With HSE06@PBE, we obtain for MgZn4O5 (Cm, No. 8) a theoretical band gap of 2.90 eV. In the lab, Zn0.8Mg0.2O (alloy, wurtzite, P63mc) shows an optical gap of 3.75 eV (film, 300 K, nominal composition, Mg fraction 0.1725 by EDX, Tauc plot of absorption).
Calculations on TiMoS4 (P-6m2, No. 187) (ε_[1-100] = -0.75%, uniaxial) with DFT (LDA) yield a strain energy per atom of 0.511 meV per atom and a tension-positive uniaxial stress of -1.383 GPa.
Calculations on GeSi2 (I-4m2, No. 119) with PET-OMat-S (machine-learned potential) yield a cell volume per atom of 21.4 Å³/atom.
With MS2, we obtain for a two-dimensional (2D) nanosheet of gallium monotelluride (GaTe) an electron affinity χ of 3.74 eV.
Calculations on SnGeSe2 (Pmc21, No. 26) with DFT (LDA) yield a theoretical direct gap E_g,dir of 0.798 eV.
With DFT-PBE, we obtain for tetragonal tungsten silicide a cell volume per atom of 13.7 Å³/atom. In experiments on WSi2 (I4/mmm), the volume is 13.48 Å³/atom (diffraction).
Calculations on BaZnVO4 (I4mm, No. 107) (at 10 GPa) with rev-vdW-DF2 yield a N(E) within ~0.2 eV of E_F of 0.371 states/eV per atom.
Calculations on Al3PAs2 (P3m1, No. 156) with RPBE yield a lowest ω_opt(Γ) (< 0 if imaginary) of 69.81 cm^-1.
With AM05, we obtain for Tl3Br2I (P-6m2) (+0.5% uniaxial strain along [0001]) a theoretical direct gap E_g,dir of 1.732 eV.
With rSCAN, we obtain for Ge2As2Te5 (P-3m1) (-0.8% biaxial strain in the (0001) plane) (remark: doubtful: the gap is so narrow that the bands may be inverted) a m_e* of 0.06 m0.
Calculations on PbSnSeTe (R3m, No. 160) with SevenNet-l3i5 (machine-learned potential) yield a heat of formation of -0.42 eV per atom.
Calculations on PbSnSTe (Pmm2) (+1% biaxial strain in the (001) plane) with DFT-PBE yield a cell volume per atom of 32.6 Å³/atom.
Calculations on MnP-type platinum monogermanide with PET-OMat-S (machine-learned potential) yield a cell volume per atom of 16.8 Å³/atom. Experiment gives it a volume of 16.14 Å³/atom (diffraction).
With DFT-PBE, we obtain for YCd4BiO4 (P4/mmm, No. 123) a heat of formation of -1.17 eV per atom.
Calculations on HfMoN2 (P3m1, No. 156) with DFT-PBEsol yield a cell volume per atom of 10.7 Å³/atom.
With DFT-PBE, we obtain for HfMoS4 (P-4m2, No. 115) a heat of formation of -0.87 eV per atom.